DFT results

crystal	space group	system	method	result	experiment
AlGaTe3	Imma	-	PBE	D(E) averaged from about 0.2 eV below to about 0.2 eV above E_F 0.291 states/eV per atom	-
10H-SZn	P63mc	-1% [11-20] uniaxial strain	PBEsol	volume 19.2 Å3/atom	unstrained SZn (10-layer polytype, P63mc): volume 19.76 Å³/atom (diffraction)
Hf2O8TiZr	R3m	P = 8 GPa	r2SCAN	ΔV/V -2.799 %	-
Ge3Si	P-4m2	under biaxial strain of -2% in the (001) plane	PBEsol	a 3.887 Å; cell parameter along the c axis 5.680 Å; theoretical density 4.759 g/cm³; average distance from each atom to its closest neighbor 2.398 Å; minimum first-shell distance around Ge 2.388 Å; first-shell Ge bond distance (max.) 2.426 Å	-
O6Pb2SnZr	P4mm	-3.6% [001] uniaxial strain	PET-OMAD-S (machine-learned potential)	strain-induced change in total energy 11.72 meV atom⁻¹; uniaxial stress (tension positive) -8.084 GPa	-
Pb2S6ScTa	Pmma	-	PBE	theoretical density 5.986 g/cm³; average distance from each atom to its closest neighbor 2.551 Å; a 9.535 Å; unit cell dimension b 6.952 Å; cell parameter along the c axis 6.970 Å	-
Bi5Sb3	R3m	+0.8% [11-20] uniaxial strain	r2SCAN+D4	volume 34.3 Å3/atom	-
CuO2Sc	P63/mmc	cell parameters taken from CuInO2	HSEsol	computed E_gap 3.75 eV	unstrained CuO2Sc (phase not stated): band gap 3.5 eV